Simulation summary

Formula	Symmetry	Case	Functional	Remark	Result	measured
Zr6NiTe2	P-62m, hexagonal	Hf_Zr (14-fold site), doped with 5.56% hafnium	LDA	-	DOS within ~0.4 eV of EF 0.725 states/eV per atom	-
Ti4AlC2As	P-6m2, hexagonal	Si_Al, 1/4 substitution	PBEsol	-	substitutional energy -0.51 eV	-
Cu2Ga2Se3S	I4/mmm, tetragonal	-	PBE	-	DOS within ~0.4 eV of EF 0.386 states/eV per atom	-
(11-20)-oriented TaWN2 surface	P-6m2, hexagonal	7.3 Å slab	PBE	-	surface energy σ 2.13 J m⁻²	-
(110)-oriented zinc-blende cadmium(II) telluride surface	F-43m, cubic	9.2 Å slab	PET-MAD-S 1.6 (machine-learned potential)	-	surface energy σ 0.28 J m⁻²	-
(111)-oriented germanium-I surface	-	16.4 Å film with H-terminated surfaces	PBEsol	-	EA 4.08 eV	-
(010)-oriented Hf2Ti2NbN5 surface	Imm2, orthorhombic	6.6 Å slab	PBEsol	-	average distance from each atom to its closest neighbor 2.110 Å; film thickness t from the outermost nuclear positions 4.585 Å; smallest interatomic separation 2.008 Å	-
IrSbS	Pmn21	B substituting for S, 1 in 8	optB88-vdW	doubtful: it includes the strain energy of another functional's geometry	substitutional energy 3.18 eV	-
Ge2SSe	P21/m	-	LAK	-	computed band gap 1.24 eV	Ge2SSe (alloy, Pnma): band gap = 1.38 eV (polarised absorption and photoreflectance)
FeMoAs2	Pmn21, orthorhombic	-	PBE	-	DOS within ~0.4 eV of EF 0.691 states/eV per atom; DOS spin polarization near EF -45.52 %; maximum atom-resolved spin moment 1.933 Bohr magnetons	-
SiGe	Cm	Sb substituting for Ge (site 2 of 7), 1 in 21	PBE	-	substitutional energy 1.00 eV	-
(11-20)-oriented R8 elemental tin surface	R-3, rhombohedral	18.3 Å film with H-terminated surfaces	PBEsol	-	DOS within ~0.2 eV of EF 0.085 states/eV per atom	-
MoPO5	P4/n, tetragonal	-	PBEsol	-	maximum atom-resolved spin moment 0.816 Bohr magnetons	-
(010)-oriented In2GaAl2P5 surface	Cm, monoclinic	6.0 Å slab	r2SCAN	-	ionization energy 5.69 eV	-
WAs2	C2/m	neutral As vacancy (6-fold site), 36-atom cell	AM05	-	DOS within ~0.4 eV of EF 0.478 states/eV per atom	-
WSSe	R3m, rhombohedral	ultrathin sheet, layer number N = 1	SCAN	doubtful: it includes the strain energy of another functional's geometry	formation enthalpy -0.66 eV atom⁻¹	-
Mo4SSeTe6	Pm, monoclinic	-	PBE+D3(BJ)	-	avg. interlayer spacing 13.05 Å	-
(0001)-oriented beta-moly disilicide surface	P6222, hexagonal	6.6 Å slab	rev-vdW-DF2	doubtful: it includes the strain energy of another functional's geometry	surface energy σ 2.36 J m⁻²	-
Sn6Ge3Pb2Si	C2, monoclinic	-	PBE	-	volumetric mass density 5.785 g/cm3; average distance from each atom to its closest neighbor 2.716 Å; lattice parameter along the a axis 14.33 Å; lattice constant b 6.403 Å; lattice constant c 9.061 Å; β angle of the conventional unit cell 108.6 degrees	-
β-GaAlO3	-	-	PBEsol	-	average distance from Ga to its 4 nearest neighbors 1.845 Å	-
AlNi	-	(110) film, about 10 Å thick, with Ti for the outermost Al	PBE	-	DOS within ~0.2 eV of EF 0.610 states/eV per atom	-
ordered Sn0.375Si0.625	R3m, rhombohedral	Sb_Sn (site 1 of 3), +1.6% equibiaxial strain parallel to (0001), Sb doping level 16.7%	r2SCAN	-	DOS within ~0.4 eV of EF 0.192 states/eV per atom	-
Hf2CN	P4/mmm	O substituting for N, 1 in 8	SevenNet-l3i5 (machine-learned potential)	-	substitutional energy -1.33 eV	-
WTi3Te8	P-6m2	As substituting for Te (site 3 of 4), 1 in 32	LDA	doubtful: it includes the strain energy of another functional's geometry	substitutional energy 0.88 eV	-